Simulation summary

Formula; Space group; System; Method; Remark; Result; expt.
AuTlI4; P21/c; -; TPSS; -; calculated minimum direct band gap 0.195 eV; -
orthorhombic Sc2ZrAs2Se2; No. 47; neutral Se self-interstitial, 28 atoms per supercell; DFT (PBEsol); -; DOS near EF (about ±0.4 eV) 0.296 states/eV per atom; -
trigonal AlBNP; No. 156; neutral B antisite on the P site, 36-site supercell, all Δμ = 0 relative to the elemental phases; DFT (LDA); doubtful: it includes the strain energy of another functional's geometry; ΔEf 2.56 eV; -
orthorhombic NaNO2; No. 44; (100) slab, 8.9 Å slab; DFT (PBEsol); -; E_surf 0.19 J/m²; -
wurtzite-derived MgGeN2; -; (100) slab, 5.5 Å slab; PW91; -; calculated energy band gap 1.57 eV; MgGeN2 (Pna21): band gap = 4.28 eV (film, optical transmittance)
clinocervantite (SbO2); -; (110) slab, 10.1 Å slab; rSCAN; doubtful: it includes the strain energy of another functional's geometry; E_surf 1.49 J/m²; -
rhombohedral AuInSeTe; No. 160; (11-20) slab, 4.5 Å slab; DFT (PBE); -; CBM depth below vacuum 3.75 eV; -
tetragonal Pd3Cu; No. 139; (100) slab, 3.8 Å slab; MEAM (force field); -; E_surf 1.62 J/m²; -
tetragonal WGe2; No. 139; neutral vacant W site, 48-atom supercell, W-rich conditions; DFT (PBEsol); -; ΔEf 1.27 eV; -
trigonal MgCdZnO3; No. 156; (11-20) slab, 10.1 Å slab; DFT (PBEsol); doubtful: it includes the strain energy of another functional's geometry; E_surf 0.90 J/m²; -
trigonal K3B2Nb3O12; No. 157; Cs at the K position, 1 out of 6; DFT (r2SCAN); -; substitution energy E_sub 0.48 eV; -
rhombohedral InBP2; No. 160; neutral P antisite on the In site, 28 atoms per supercell; DFT (PBE); -; DOS near EF (about ±0.4 eV) 0.064 states/eV per atom; -